hexagonal AgAsSr [P6$_3$/mmc], +2.4% uniaxial strain along [1-100], other dimensions held; DFT-LDA (remark: doubtful: differences from other cells or methods may come from unequal k-meshes, smearings or other settings; without LO-TO splitting); ω$_{max}$(Γ) 178 1/cm
high quartz (O$_2$Si), +3% biaxial strain in the (10-10) plane, other dimensions held; MACE-MPA-0 (machine-learned potential) (remark: without LO-TO splitting); ω$_{max}$(Γ) 1102 1/cm; vs experiment: unstrained O2Si (P42/mnm): highest zone-centre phonon = 966.2 cm⁻¹ (Raman)
rhombohedral ClHfN [R$\bar{3}$m], +2.4% biaxial strain in the (0001) plane, other dimensions held; PBE+D3(BJ) (remark: without LO-TO splitting); ω$_{max}$(Γ) 621 1/cm; vs experiment: unstrained ClHfN (R-3m): highest zone-centre phonon = 633 cm⁻¹ (Raman spectroscopy)
monoclinic CdGeH$_2$O$_4$ [Pm]; SevenNet-l3i5 (machine-learned potential) (remark: without LO-TO splitting); ω$_{max}$(Γ) 2739 1/cm
monoclinic CaHfHg$_3$Pd$_7$ [Pm]; MACE-MPA-0 (machine-learned potential) (remark: without LO-TO splitting); ω$_{max}$(Γ) 215 1/cm
tetragonal AgCuSc$_2$ [P4mm]; DFT-LDA (remark: without LO-TO splitting); ω$_{max}$(Γ) 237 1/cm
cubic AgCuPdSb [F$\bar{4}$3m]; r2SCAN meta-GGA (remark: without LO-TO splitting); ω$_{max}$(Γ) 138 1/cm
tetragonal FeRu [P4/mmm]; RPBE (remark: doubtful; without LO-TO splitting); ω$_{max}$(Γ) 149 1/cm
cubic La$_2$MgTl [Fm$\bar{3}$m]; DFT (PBEsol) (remark: without LO-TO splitting); ω$_{max}$(Γ) 185 1/cm
CaCdCl4, sheet, +3% uniaxial strain in its plane, at right angles to a shortest lattice vector, other dimensions held; DFT (PBE) (remark: without LO-TO splitting); ω$_{max}$(Γ) 263 1/cm
tetragonal Ge$_2$HfSi [P$\bar{4}$m2]; r2SCAN meta-GGA (remark: without LO-TO splitting); ω$_{max}$(Γ) 334 1/cm
cubic ordered CsI$_{0.75}$Br$_{0.25}$ [Im$\bar{3}$m]; DFT (PBE) (remark: without LO-TO splitting); ω$_{max}$(Γ) 63 1/cm
monoclinic CNTiW [Cm]; PET-MAD-S 1.6 (machine-learned potential) (remark: without LO-TO splitting); ω$_{max}$(Γ) 693 1/cm
L10 NiZn [P4/mmm], -0.8% biaxial strain in the (001) plane; DFT (PBE) (remark: without LO-TO splitting); ω$_{max}$(Γ) 250 1/cm
monoclinic Si$_5$Sn$_7$ [C2]; DFT (PBEsol) (remark: without LO-TO splitting); ω$_{max}$(Γ) 414 1/cm
rhombohedral CuTi [R$\bar{3}$m]; r2SCAN meta-GGA (remark: without LO-TO splitting); ω$_{max}$(Γ) 250 1/cm